First-principles data

B2 TiRu [Pm-3m]
functional: DFT (PBEsol)
remark: doubtful: it includes the strain energy of another functional's geometry
ΔH_f: -0.74 eV atom⁻¹
measured: formation enthalpy = -154 kJ/mol (calorimetry)

beta-YPS
functional: MACE-MPA-0 (machine-learned potential)
ΔH_f: -3.40 eV atom⁻¹

rhombohedral sodium metatantalate (NaTaO3) [R3c]
functional: DFT (PBEsol)
remark: doubtful: it includes the strain energy of another functional's geometry
ΔH_f: -2.67 eV atom⁻¹
measured: NaTaO3 (orthorhombic perovskite, Pnma): formation enthalpy = -1378 kJ/mol (powder, 298 K, oxide melt solution calorimetry with thermochemical cycle)

monoclinic BiSb3Te6 [Cm], freestanding sheet, 1 layer
functional: r2SCAN+rVV10
remark: doubtful: it includes the strain energy of another functional's geometry
ΔH_f: 0.05 eV atom⁻¹

monoclinic HfTi2Co3Ge2Si [Pm]
functional: RPBE
remark: doubtful: it includes the strain energy of another functional's geometry
ΔH_f: -0.60 eV atom⁻¹

monoclinic Ga2AlN3 [Cm]
functional: AM05
remark: doubtful: it includes the strain energy of another functional's geometry
ΔH_f: -0.82 eV atom⁻¹

monoclinic In3Al2GaP3As3 [Cm]
functional: PET-OMAD-S (machine-learned potential)
ΔH_f: -0.31 eV atom⁻¹

rhombohedral Ba2Pt3O8 [R-3m]
functional: DFT (PBE)
remark: doubtful: it includes the strain energy of another functional's geometry
ΔH_f: -1.22 eV atom⁻¹

tetragonal lithium magnesium nitride (LiMgN) [P42/mmc]
functional: PET-OMat-S+D3(BJ) (machine-learned potential)
ΔH_f: -0.77 eV atom⁻¹

rhombohedral BiSbSTe2 [R3m], freestanding sheet, 1 layer
functional: LDA+SOC
remark: doubtful: it includes the strain energy of another functional's geometry
ΔH_f: -0.17 eV atom⁻¹

rhombohedral Al2PAs [R3m]
functional: DFT (PBEsol)
ΔH_f: -0.50 eV atom⁻¹

LiNbO3-type GaFeO3
functional: SCAN
remark: not the ground state; doubtful: it includes the strain energy of another functional's geometry
ΔH_f: -1.84 eV atom⁻¹

L12 ScIn3 [Pm-3m]
functional: DFT (PBE)
remark: doubtful: it includes the strain energy of another functional's geometry
ΔH_f: -0.28 eV atom⁻¹

Ta3Pb3SeS5 [P31m]
functional: DFT-LDA
ΔH_f: -0.98 eV atom⁻¹

TiGeSi [P2/c]
functional: PET-OMat-S (machine-learned potential)
ΔH_f: -0.47 eV atom⁻¹

beta-trisilicon tetranitride
functional: DFT-LDA
remark: doubtful: it includes the strain energy of another functional's geometry
ΔH_f: -1.40 eV atom⁻¹
measured: formation enthalpy = -828 kJ/mol (powder, 298.15 K, fluorine combustion calorimetry)

orthorhombic Cd5S4Se [Imm2]
functional: PET-MAD-S 1.6 (machine-learned potential)
ΔH_f: -0.81 eV atom⁻¹

cubic Ga4SbAs3 [P-43m]
functional: PET-OMat-S (machine-learned potential)
ΔH_f: -0.26 eV atom⁻¹

tetragonal Na4Ag4Se2TeS [I4mm]
functional: DFT (PBE)
remark: doubtful: it includes the strain energy of another functional's geometry
ΔH_f: -0.55 eV atom⁻¹

monoclinic Bi4PO4Cl [C2/m]
functional: DFT (PBE)
remark: doubtful: it includes the strain energy of another functional's geometry
ΔH_f: -0.92 eV atom⁻¹

In4Ga4Se3STe4, freestanding sheet
functional: DFT (PBE)
ΔH_f: -0.45 eV atom⁻¹

double perovskite Ba2LiReO6
functional: DFT (PBE)
ΔH_f: -2.36 eV atom⁻¹

Cs2Hg2Sb2Se3S3 [Cm]
functional: PET-OMat-S (machine-learned potential)
ΔH_f: -0.50 eV atom⁻¹

Li3Bi [P63/mmc]
functional: PET-MAD-S 1.6 (machine-learned potential)
ΔH_f: -0.63 eV atom⁻¹
measured: Li3Bi (Fm-3m): formation enthalpy = -230 kJ/mol

orthorhombic Si2P2O [Cmc21]
functional: DFT (PBEsol)
remark: doubtful: it includes the strain energy of another functional's geometry
ΔH_f: -0.81 eV atom⁻¹

ZrTiSi2 [Pmn21]
functional: DFT-LDA
remark: doubtful: it includes the strain energy of another functional's geometry
ΔH_f: -0.91 eV atom⁻¹

orthorhombic WMoO4 [Cmmm]
functional: DFT (PBEsol)
ΔH_f: -1.98 eV atom⁻¹

rhombohedral Ag3BiSe3 [R3c]
functional: PW91
remark: doubtful: it includes the strain energy of another functional's geometry
ΔH_f: -0.16 eV atom⁻¹

orthorhombic Hf2ZrNbO8 [C222]
functional: SevenNet-l3i5 (machine-learned potential)
ΔH_f: -3.18 eV atom⁻¹

monoclinic W2Mo2S5Se3 [Cm], freestanding sheet, 1 layer
functional: SevenNet-0+D3(BJ) (machine-learned potential)
ΔH_f: -0.80 eV atom⁻¹

monoclinic BiSb3STe2Se3 [Cm]
functional: MACE-MPA-0 (machine-learned potential)
remark: doubtful: it includes the strain energy of another functional's geometry
ΔH_f: -0.16 eV atom⁻¹

monoclinic HfZrS3Te [Cm]
functional: rVV10
ΔH_f: -1.46 eV atom⁻¹